DFT results

Bi2Sb2Se3Te3 (Pm), freestanding sheet, number of layers: 1
functional: HSE06@PBE
remark: doubtful
ionization potential: 5.32 eV

zincblende GaAs
functional: PBE
shear modulus (Hill average): 40.03 GPa
Young's modulus (Hill average): 98.18 GPa
elastic constant C11: 97.35 GPa
elastic constant C12: 40.99 GPa
elastic constant C44: 50.65 GPa
Poisson's ratio (Hill average): 0.226
experiment: shear modulus = 46.6 GPa, Young's modulus = 116 GPa, C11 = 118.8 GPa (zinc blende), C12 = 53.4 GPa (cubic, 298 K), C44 = 59.44 GPa (zincblende, single crystal, 298 K, adiabatic), Poisson's ratio = 0.24

HfTiN (Cmmm), (100) surface, 10.4 Å film
functional: PBEsol
work function: 3.66 eV

PbSnI6 (R3), sheet, 1 layer
functional: r2SCAN+D3(BJ)
mean distance to the nearest neighbour: 2.932 Å
height between the outermost atoms: 3.447 Å
lattice constant a: 7.636 Å

Sn2PtSSe5 (Cm), freestanding sheet, number of layers: 1
functional: r2SCAN
remark: doubtful
electron affinity: 4.57 eV

Na3CoF6 (Fm-3m)
functional: MS2
remark: doubtful
density of states within about 0.4 eV of the Fermi level: 0.390 states/eV per atom
spin polarisation near the Fermi level: -95.44 %

B2 RuAl
functional: LAK
density of states within about 0.4 eV of the Fermi level: 0.689 states/eV per atom

RhCuAl4 (I422), (100) surface, 12.0 Å film
functional: PET-MAD-S 1.6 (machine-learned potential)
surface energy: 1.67 J/m²

L21 LaCu2In, (110) surface, 4.8 Å thick film
functional: PBEsol
surface energy: 1.03 J/m²

NaCl-type SnSb, (110) surface, 4.3 Å thick film
functional: PBE
remark: doubtful: it includes the strain energy of another functional's geometry
surface energy: 0.20 J/m²

Ba2OS (R-3m), neutral interstitial O (O_i), 28-atom supercell, elemental reference states
functional: optB88-vdW
remark: doubtful: it includes the strain energy of another functional's geometry
defect formation energy: -1.02 eV

BaSrZrSnO6 (F-43m)
functional: AM05
calculated band gap: 4.30 eV

BiSbSe3 (R3m), freestanding sheet, number of layers: 1
functional: HSE06
remark: doubtful
ionization potential: 6.09 eV

Zn5SeTe4 (R3m)
functional: r2SCAN
energy of formation: -0.60 eV per atom

calcite CaCO3 (R-3c), neutral Li in an interstitial position (Li_i), 40 atoms per supercell
functional: MS2
net spin moment of the cell: 1 μB
largest spin moment on one atom: 0.303 μB

SnBi, slab cut parallel to the (001) plane, thickness ~10 Å, Zn replacing the outermost Sn atoms
functional: PBEsol
mean distance to the nearest neighbour: 2.996 Å
height between the outermost atoms: 6.579 Å
distance from a replaced site to the nearest atom of the rest of the film: 2.768 Å

Li2NbBiO6 (R-3), (11-20) surface, 10.5 Å thick film
functional: HSE06@PBE
electron affinity: 6.20 eV

Mg4ZnO5 (R-3m), neutral Mg-on-Zn antisite defect (Mg_Zn), 40-atom supercell, elemental reference states
functional: SevenNet-0 (machine-learned potential)
defect formation energy: -2.79 eV

rutile SnO2 (P4_2/mnm)
functional: r2SCAN
remark: doubtful: it includes the strain energy of another functional's geometry
energy of formation: -1.89 eV per atom
experiment: formation enthalpy = -580.7 kJ/mol (tetragonal, 298 K)

NiAl (R-3m)
functional: PBE
volume: 12.1 Å³ per atom
experiment: NiAl (Pm-3m): volume = 11.96 Å³/atom (diffraction)

PbGe7 (Pmm2), Sb substituting for Ge (site 4 of 5), 1 in 28
functional: LDA
density of states within about 0.4 eV of the Fermi level: 0.141 states/eV per atom

CdHgTe2, slab cut parallel to the (11-20) plane, t_film ≈ 7 Å, surface ∥ parent {110}_cubic, outermost Te → Se
functional: PBE
mean distance to the nearest neighbour: 2.717 Å
height between the outermost atoms: 4.636 Å
distance from a replaced site to the nearest atom of the rest of the film: 2.678 Å

Sb3AsSe3 (R3m), S-for-As substitution (S_As), 1 out of 4
functional: SCAN
net spin moment of the cell: 1 μB
largest spin moment on one atom: 0.154 μB

PdZnAl4 (I422), (100) surface, 6.2 Å thick film
functional: PET-OMat-S (machine-learned potential)
surface energy: 0.92 J/m²

beta-GaSe (P63/mmc), sheet, 1 layer
functional: HSE06@PBE
electron affinity: 3.48 eV
experiment: GaSe (phase not stated): electron affinity = 3.35 eV

ScGaN2 (P3m1), (11-20) surface, 5.1 Å thick film
functional: MACE-MPA-0+D3(BJ) (machine-learned potential)
surface energy: 1.68 J/m²

Sn2SSe (Pmn21)
functional: HSEsol
calculated widest gap near the Fermi level: 1.143 eV
calculated gap between filled and empty levels: 1.143 eV

Ir2P (Fm-3m), (111) surface, 16.1 Å thick film
functional: PBEsol
remark: doubtful
density of states within about 0.2 eV of the Fermi level: 0.357 states/eV per atom

molysite (FeCl3) (R-3), sheet, 3 layers
functional: rVV10
remark: not the ground state
mean distance to the nearest neighbour: 2.407 Å
height between the outermost atoms: 14.28 Å
mean spacing of the layers: 5.753 Å

CdZnTe2 (P3m1), (11-20) surface, 8.8 Å thick film
functional: HSE06@PBE
calculated smallest direct gap: 2.495 eV

Cu2NF (P-4m2), O-for-N substitution (O_N), 1 out of 8
functional: PBE
density of states within about 0.4 eV of the Fermi level: 0.388 states/eV per atom

La3TeS2 (I4/mmm)
functional: PET-OMAD-S (machine-learned potential)
volume: 27.4 Å³ per atom